Calculated properties

* CdI2-type SnSe$_{2}$, [11-20] axis strained uniaxially by +1.5%: PBE+D3(BJ) cell volume per atom 25.7 Å³ per atom; vs experiment: unstrained SnSe2 (P-3m1): volume 25.73 Å³/atom (diffraction)
* orthorhombic SnNiCuPd (space group Pmm2): PET-OMat-S (machine-learned potential) cell volume per atom 14.7 Å³ per atom
* monoclinic B$_{5}$N$_{2}$P$_{2}$As (space group Cm): PBE cell volume per atom 9.6 Å³ per atom
* trigonal InAg$_{3}$ (space group P-3m1): PBEsol cell volume per atom 18.2 Å³ per atom; vs experiment: InAg3 (Pm-3m): volume 17.79 Å³/atom (diffraction)
* tetragonal Ni$_{2}$Pd$_{3}$CoSi$_{3}$ (space group I-4m2), under 3 GPa: r2SCAN cell volume per atom 14.0 Å³ per atom
* PdAgCuBi (space group P3m1): PET-OMAD-S (machine-learned potential) cell volume per atom 18.4 Å³ per atom
* SeS2 (space group C2): PET-MAD-S 1.6+D3(BJ) (machine-learned potential) (remark: doubtful: it relaxed to a cell whose proportions differ from the given one's by over 8%) cell volume per atom 26.2 Å³ per atom
* trigonal RhK$_{2}$F$_{6}$ (space group P-3m1): MACE-MPA-0 (machine-learned potential) cell volume per atom 16.0 Å³ per atom
* hexagonal LaAuO$_{2}$ (space group P6$_{3}$/mmc): PBEsol cell volume per atom 18.9 Å³ per atom
* tetragonal Sn$_{2}$YKO$_{6}$ (space group I-42m): MACE-MPA-0 (machine-learned potential) cell volume per atom 13.2 Å³ per atom
* Ga4Al3N4Sb3 (space group Cm): MACE-MPA-0 (machine-learned potential) (remark: doubtful: it relaxed to a cell whose proportions differ from the given one's by over 8%) cell volume per atom 17.1 Å³ per atom
* cubic Zn$_{3}$V (space group Pm-3m), (001)-plane biaxial strain: -3%: SevenNet-0 (machine-learned potential) cell volume per atom 13.8 Å³ per atom; vs experiment: unstrained Zn3V (Pm-3m): volume 14.24 Å³/atom (diffraction)